Calculated properties

According to HSE06+D3, chalcopyrite copper thiogallate in I-42d has a K$_0$ of 90 GPa. Experimentally, it has a bulk modulus of 97 GPa (chalcopyrite).
At the r2SCAN level, Ti3SiC2 in P63/mmc shows a K$_0$ of 194 GPa. Experiment gives it a bulk modulus of 190 GPa.
According to PET-OMAD, Reuss's bound at 300 K, on a structure that the potential relaxed and DFT didn't, Cu in Fm-3m has a K$_0$ of 141 GPa. When it is measured, the bulk modulus is 137.1 GPa (300 K, ultrasonic pulse-echo).
At the HSE06 level, fcc iridium in Fm-3m shows a K$_0$ of 399 GPa. In experiments on it, the bulk modulus is 355 GPa (fcc, 300 K).
According to r2SCAN, zinc blende ZnS has a K$_0$ of 78 GPa. In the lab, ZnS (F-43m) shows a bulk modulus of 76 GPa (zincblende).
At the AM05, under hydrostatic pressure level, orthorhombic perovskite lanthanum gallium oxide shows a K$_0$ of 167 GPa. In the lab, LaGaO3 (Pnma) shows a bulk modulus of 165 GPa (second-order Birch-Murnaghan fit to published V-P data).
According to optB86b-vdW, spinel ZnGa2O4 in Fd-3m has a K$_0$ of 178 GPa. When it is measured, the bulk modulus is 233 GPa (spinel).
At the r2SCAN0, Reuss's bound, as under hydrostatic pressure level, brucite Mg(OH)2 in P-3m1 shows a K$_0$ of 47 GPa. Measurements on it find a bulk modulus of 40 GPa (brucite, 298 K).
According to PBE0, ceria (ceric oxide) in Fm-3m has a K$_0$ of 209 GPa. Measurements on it find a bulk modulus of 202 GPa (cubic fluorite, high-pressure powder XRD).
According to vdW-DF-cx, huntite-type gadolinium ferroborate has a K$_0$ of 167 GPa.
According to vdW-DF2, B2 AgLa has a K$_0$ of 45 GPa. In experiments on it, the bulk modulus is 48.9 GPa (270 K, from measured elastic constants).
At the r2SCAN+U level, YBCO (Ba2YCu3O7) shows a K$_0$ of 122 GPa. In experiments on it, the bulk modulus is 114.8 GPa (single crystal, high-pressure X-ray diffraction).
According to OFR2, cubic Laves phase Mo$_2$Zr has a K$_0$ of 201 GPa. Experiment gives it a bulk modulus of 200.4 GPa.
According to rev-vdW-DF2, zinc blende gallium monophosphide has a K$_0$ of 78 GPa. When it is measured, the bulk modulus is 89 GPa (cubic).
According to optB86b-vdW, under hydrostatic pressure, MnWO4 in P2/c has a K$_0$ of 130 GPa. As measured, it has a bulk modulus of 131 GPa (single crystal, high-pressure single-crystal diffraction of Macavei and Schulz).
According to BLYP, barringerite (diiron phosphide) has a K$_0$ of 184 GPa. As measured, Fe2P (P-62m) has a bulk modulus of 165 GPa (powder).
According to revPBE+D3, scheelite lutetium lithium fluoride has a K$_0$ of 82 GPa. Measurements on it find a bulk modulus of 85 GPa (scheelite, 298 K, Birch-Murnaghan fit, synchrotron powder XRD).
According to LDA, wurtzite AlN in P63mc has a K$_0$ of 211 GPa. When it is measured, the bulk modulus is 202 GPa (wurtzite).
According to PBE0, Bi2Ga4O9 in Pbam has a K$_0$ of 101 GPa. As measured, it has a bulk modulus of 102 GPa (synchrotron powder XRD in diamond anvil cell).
At the BLYP level, rock-salt PbTe in Fm-3m shows a K$_0$ of 32 GPa. In the lab, it shows a bulk modulus of 41 GPa (rock-salt).
According to r2SCAN+D4, CInZr$_2$ MAX phase in P6$_3$/mmc has a K$_0$ of 129 GPa. Experimentally, it has a bulk modulus of 127 GPa (MAX phase).
At the HSEsol level, orthorhombic BaV$_2$O$_6$·H$_2$O in P2$_1$2$_1$2$_1$ shows a K$_0$ of 35 GPa.
According to vdW-DF2, cubic elemental barium in Im-3m has a K$_0$ of 10 GPa. In experiments on it, the bulk modulus is 10.3 GPa (bcc, 298 K, annealed).
At the SCAN, Reuss's bound, as under hydrostatic pressure level, rhombohedral calcium subnitride in R-3m shows a K$_0$ of 34 GPa. As measured, it has a bulk modulus of 45 GPa (synchrotron powder XRD in a diamond-anvil cell at room temperature).
According to LAK, under hydrostatic pressure, tetragonal barium tungsten oxide has a K$_0$ of 67 GPa. As measured, it has a bulk modulus of 57 GPa (scheelite, powder x-ray diffraction under pressure).
At the r2SCANh level, Tb3Fe5O12 in Ia-3d shows a K$_0$ of 173 GPa.
According to RPBE, rock salt ytterbium(II) sulfide in Fm-3m has a K$_0$ of 52 GPa. As measured, it has a bulk modulus of 72 GPa (powder, high-pressure X-ray diffraction).
According to SCAN, Reuss's bound, as under hydrostatic pressure, zircon-type terbium(III) phosphate has a K$_0$ of 146 GPa.
At the LAK level, cubic AuGa$_2$ in Fm-3m shows a K$_0$ of 62 GPa.
According to revPBE+D3, Reuss's bound, as under hydrostatic pressure, NaSi3BO8 in P-1 has a K$_0$ of 67 GPa. When it is measured, the bulk modulus is 68.7 GPa (triclinic feldspar, B ordered in T1o, high-pressure powder X-ray diffraction).
At the vdW-DF3-opt2 level, orthorhombic iron(III) oxychloride in Pmmn shows a K$_0$ of 42 GPa. In experiments on it, the bulk modulus is 45 GPa (FeOCl type, 6 K, XRD equation of state).
According to B3LYP, CsCl-type TlBr in Pm-3m has a K$_0$ of 18 GPa. When TlBr (Pm-3m) is measured, the bulk modulus is 22.5 GPa (298 K, adiabatic).